{"compound": "Ga8P7As", "space_group": "P1", "system": "neutral Ga vacancy (site 5 of 8), 32-atom cell", "method": "r²SCAN+D4", "remark": "doubtful: the moment doesn't fit the electron count, so bands are partly filled on this k-mesh", "total spin magnetic moment of the cell [Bohr magnetons]": 1.554, "largest atomic spin magnetic moment [Bohr magnetons]": 0.336}
{"compound": "Mn₂CoGe", "space_group": "#216", "system": "Rh at the Ge position (Rh_Ge), 1/8 substitution", "method": "r²SCAN", "lattice constant a [Å]": 5.909, "mean dopant–neighbour distance over the 8 closest atoms [Å]": 2.599, "relative variation of the volume per atom [%]": -1.921}
{"compound": "CaAgBi", "space_group": "#62", "method": "r²SCAN", "density [g/cm3]": 7.424, "average distance from each atom to its closest neighbor [Å]": 3.056, "lattice constant a [Å]": 7.874, "cell parameter along the b axis [Å]": 4.659, "cell parameter along the c axis [Å]": 8.705, "average distance from Bi to its 9 nearest neighbors [Å]": 3.149}
{"compound": "Ti₃SnC", "space_group": "#63", "system": "neutral Sn on the C site (Sn_C), periodic cell with 30 atoms", "method": "HISS", "remark": "doubtful: the average over energy may be far from the value at the Fermi level itself, and can even change the other way", "N(E) within ~0.4 eV of E_F [states/eV per atom]": 0.444}
{"compound": "beta-magnesium molybdate", "system": "Au at the Mo position (Au_Mo) (site 1 of 2), 1/4 substitution", "method": "GGA-PBEsol", "theoretical electronic gap between occupied and empty levels [eV]": 0.584}
{"compound": "Co2V2O7", "space_group": "C2/m", "observed": "Co2V2O7 (P21/c): volume 11.71 Å³/atom (diffraction)", "method": "HSE", "volume [A^3/atom]": 12.1}
{"compound": "Ti₂Ru", "space_group": "#139", "system": "Mo at the Ti position (Mo_Ti), 1/18 substitution", "method": "r²SCAN+SOC", "N(E) within ~0.4 eV of E_F [states/eV per atom]": 0.838}
{"compound": "Y₂ZrZn₃", "space_group": "#164", "system": "(101̄0)-oriented surface, film thickness 16.8 Å", "method": "r²SCAN", "WF [eV]": 3.11}